PuIr<sub>3</sub>B<sub>2</sub> (space group P6/mmm); HSE; volume 13 Å³/atom
Y3ZrRh4 (space group P4/mmm), +1% biaxial strain in the (001) plane; PET-OMAD-S (machine-learned potential); volume 19 Å³/atom
Ti<sub>4</sub>Rh<sub>4</sub>Sb<sub>3</sub>As (space group P-43m); HSE; volume 18 Å³/atom
V<sub>2</sub>AuAl (space group I4/mmm); r²SCAN; volume 14 Å³/atom
NbC (niobium carbide) (space group P-6m2); HSE; volume 11 Å³/atom [experimental value: NbC (Fm-3m): volume 11.16 Å³/atom (diffraction)]
MnRh2Ni6 (space group C2/m); GGA-PBEsol; volume 11 Å³/atom
Ta2W5 (space group R-3m); PET-MAD-S 1.6 (machine-learned potential); volume 16 Å³/atom
Zr<sub>2</sub>Sn (space group Pnma); PET-MAD-S 1.6 (machine-learned potential); volume 22 Å³/atom
ramsdellite-type titanium dioxide, under uniaxial strain of +1.2% in the [001] direction; r2SCAN+D3(BJ); volume 11 Å³/atom [experimental value: unstrained TiO2 (Pnma): volume 11.43 Å³/atom (diffraction)]
Sn3Pb4Si3 (space group Imm2); r²SCAN; volume 33 Å³/atom
Mg2Ge2PSb3 (space group C2); GGA-PBEsol; volume 28 Å³/atom
C14H8Se2 (space group Pbca), at 4 GPa; rVV10; volume 10 Å³/atom [experimental value: C14H8Se2 (Pbca) at ambient pressure: volume 11.95 Å³/atom (293 K, diffraction)]